DFT results

When Gd2SeCl4 (C2/c, monoclinic) is calculated with PBE+U, the lattice parameter a is 15.87 Å, the b-axis lattice constant is 6.465 Å, the length of lattice vector c is 7.067 Å and the conventional unit-cell parameter β is 97.70 degrees.

Measurements on KO4Cl (cubic, F-43m) at ambient pressure find a = 7.47 Å (high-temperature phase above 299.5 C) and a density of 2.177 g/cm³ (613 K, X-ray density, X-ray powder diffraction). When KO4Cl (F-43m, cubic) (at a pressure of 3 GPa) is calculated with PBE, the lattice parameter a is 7.294 Å, the crystal density is 2.371 g/cc, the average nearest-neighbor distance is 1.724 Å, the smallest first-neighbour distance of chlorine is 1.460 Å, the longest Cl–neighbour distance in the first coordination sphere is 1.460 Å and the relative volume variation is -12.67 %.

We ran PBEsol on ordered Zr0.25Ti0.75O2 (C222, orthorhombic) (+3% uniaxial deformation along [001]) and found that its lattice parameter a is 5.334 Å, its b-axis lattice constant is 9.775 Å, its length of lattice vector c is 5.576 Å, its crystal density is 4.144 g/cc, its average nearest-neighbor distance is 1.950 Å and its smallest first-neighbour distance of zirconium is 2.053 Å.

When InFe4Pr7Ge12 (P4/m, tetragonal) is calculated with PBE, the lattice parameter a is 10.70 Å and the length of lattice vector c is 4.372 Å.

When CoBa2Se2O6Cl2 (Pnnm) is measured, a = 6.763, b = 12.645, c = 5.387 Å (293 K, diffraction, on the paper's own axes). We ran PBEsol on CoBa2Se2O6Cl2 (Pnnm, orthorhombic) (-0.5% uniaxial deformation along [010]) and found that its lattice parameter a is 6.783 Å, its b-axis lattice constant is 12.44 Å, its length of lattice vector c is 5.348 Å, its crystal density is 4.846 g/cc, its average nearest-neighbor distance is 2.015 Å and its smallest first-neighbour distance of cobalt is 2.035 Å.

When Al2GaInSb4 (P-4m2, tetragonal) is calculated with PBE, the lattice parameter a is 4.475 Å, the length of lattice vector c is 12.64 Å, the crystal density is 4.761 g/cc and the average nearest-neighbor distance is 2.722 Å.

We ran PBE+U on V3Rb2O8 (P4bm, tetragonal) and found that its lattice parameter a is 9.055 Å and its length of lattice vector c is 5.803 Å.

Measurements on Rb2TeCl6 (Fm-3m) at ambient pressure find a density of 3.16 g/cm³. Measurements on Rb2TeCl6 (K2PtCl6 type, Fm-3m) at ambient pressure find a = 10.257 Å (298 K, X-ray powder diffraction). When Rb2TeCl6 (Fm-3m) (at 1 GPa) is calculated with PBEsol, the lattice parameter a is 9.977 Å, the crystal density is 3.420 g/cc, the average nearest-neighbor distance is 2.747 Å and the mean bond length between the Rb site and its 12 nearest neighbours is 3.527 Å.

When Pb6S5Se (C2/m) is calculated with r²SCAN, the lattice parameter a is 18.52 Å, the b-axis lattice constant is 4.249 Å, the length of lattice vector c is 8.500 Å, the crystal density is 7.561 g/cc, the average nearest-neighbor distance is 2.976 Å and the conventional unit-cell parameter β is 103.3 degrees.

As measured, V2O5 (Pmmn) has a = 11.51, c = 4.37 Å (single crystal, on the paper's own axes) and a density of 3.357 g/cm³ (rhombic, 291 K). When shcherbinaite (vanadium pentoxide) is calculated with r²SCAN, the lattice parameter a is 3.549 Å, the b-axis lattice constant is 11.59 Å, the length of lattice vector c is 4.273 Å, the crystal density is 3.437 g/cc and the average nearest-neighbor distance is 1.697 Å.

We ran PBE+D3(BJ) on Sn2S3Se (P3m1) and found that its lattice parameter a is 3.709 Å, its length of lattice vector c is 23.48 Å, its crystal density is 4.899 g/cc and its average nearest-neighbor distance is 2.612 Å.

When Hf2ZrTiO8 (P2) is calculated with PBE, the lattice parameter a is 5.601 Å, the b-axis lattice constant is 5.607 Å, the length of lattice vector c is 5.927 Å, the crystal density is 6.313 g/cc, the average nearest-neighbor distance is 2.020 Å and the conventional unit-cell parameter β is 118.1 degrees.

When Cu2CdSiSe4 (I-4) (+1.2% biaxial strain in the (001) plane) is calculated with PBEsol, the lattice parameter a is 5.677 Å, the length of lattice vector c is 11.06 Å, the crystal density is 5.437 g/cc, the average nearest-neighbor distance is 2.385 Å, the smallest first-neighbour distance of cadmium is 2.614 Å and the longest Cd–neighbour distance in the first coordination sphere is 2.614 Å.

As measured, CsHgCl3 (Pm-3m) has a = 5.44 Å (perovskite). When cubic CsHgCl3 (Pm-3m) is calculated with PBE, the lattice parameter a is 5.401 Å, the crystal density is 4.636 g/cc, the average nearest-neighbor distance is 2.924 Å, the smallest first-neighbour distance of mercury is 2.700 Å and the longest Hg–neighbour distance in the first coordination sphere is 2.700 Å.

Experiment gives Cs2ZnBr4 (Pnma) a = 10.196, b = 7.77, c = 13.517 Å (diffraction, on the paper's own axes). When cesium tetrabromozincate (Pnma, orthorhombic) (+1.5% uniaxial deformation along [010]) is calculated with r²SCAN, the lattice parameter a is 10.26 Å, the b-axis lattice constant is 7.865 Å, the length of lattice vector c is 13.49 Å, the crystal density is 3.970 g/cc, the average nearest-neighbor distance is 2.777 Å and the smallest first-neighbour distance of zinc is 2.408 Å.

When Co3Nb2Ta (P4/mmm, tetragonal) (spin-polarized, FM) is calculated with PBEsol, the lattice parameter a is 3.039 Å, the length of lattice vector c is 9.156 Å, the crystal density is 10.68 g/cc and the average nearest-neighbor distance is 2.624 Å.

When Sc3InN4 (R-3m) (-3% uniaxial strain along [0001]) is calculated with PBEsol, the lattice parameter a is 3.228 Å, the length of lattice vector c is 30.16 Å, the crystal density is 5.596 g/cc, the average nearest-neighbor distance is 2.234 Å, the smallest first-neighbour distance of nitrogen is 2.214 Å and the longest N–neighbour distance in the first coordination sphere is 2.290 Å.

We ran PBE on TaPb2ScO6 (Amm2, orthorhombic) and found that its lattice parameter a is 8.183 Å, its b-axis lattice constant is 5.849 Å, its length of lattice vector c is 5.950 Å, its crystal density is 8.586 g/cc, its average nearest-neighbor distance is 2.057 Å and its smallest first-neighbour distance of scandium is 2.026 Å.

When TaVC (P3m1) is calculated with PBE, the lattice parameter a is 3.025 Å, the length of lattice vector c is 4.743 Å, the crystal density is 10.77 g/cc and the average nearest-neighbor distance is 2.097 Å.

When unstrained SiO2 (cristobalite, P41212) is measured, the density is 2.3 g/cm³ (listed as specific gravity). When unstrained SiO2 (α-cristobalite, P41212) is measured, a = 4.973, c = 6.926 Å. We ran PBEsol on alpha-cristobalite SiO2 (P41212) (+3.6% biaxial strain in the (001) plane) and found that its lattice parameter a is 5.229 Å, its length of lattice vector c is 7.136 Å, its crystal density is 2.046 g/cc, its average nearest-neighbor distance is 1.618 Å, its smallest first-neighbour distance of silicon is 1.618 Å and its longest Si–neighbour distance in the first coordination sphere is 1.619 Å.

When TiW3ZrC5 (R3m, rhombohedral) (at a pressure of 12 GPa) is calculated with PBEsol, the lattice parameter a is 3.076 Å, the length of lattice vector c is 37.56 Å, the crystal density is 12.15 g/cc, the average nearest-neighbor distance is 2.153 Å, the smallest first-neighbour distance of tungsten is 2.139 Å and the longest W–neighbour distance in the first coordination sphere is 2.171 Å.

In the lab, MnP (oP8, Pnma) shows a = 5.91 Å (on the paper's own axes). In the lab, unstrained MnP (Pnma) shows a density of 5.776 g/cm³ (X-ray). When orthorhombic MnP (Pnma) (+3% uniaxial strain along [010]) is calculated with PBE, the lattice parameter a is 5.162 Å, the b-axis lattice constant is 3.249 Å, the length of lattice vector c is 5.794 Å, the crystal density is 5.872 g/cc, the average nearest-neighbor distance is 2.260 Å and the smallest first-neighbour distance of phosphorus is 2.260 Å.

We ran PBEsol on MnCo7 (P4/mmm) and found that its lattice parameter a is 3.456 Å, its length of lattice vector c is 6.909 Å, its crystal density is 9.406 g/cc and its average nearest-neighbor distance is 2.440 Å.

When PbGeC2 (P-4m2, tetragonal) (+1% uniaxial deformation along [110]) is calculated with PBEsol, the lattice parameter a is 3.461 Å, the length of lattice vector c is 4.959 Å, the crystal density is 8.493 g/cc, the average nearest-neighbor distance is 2.079 Å, the smallest first-neighbour distance of lead is 2.247 Å and the longest Pb–neighbour distance in the first coordination sphere is 2.247 Å.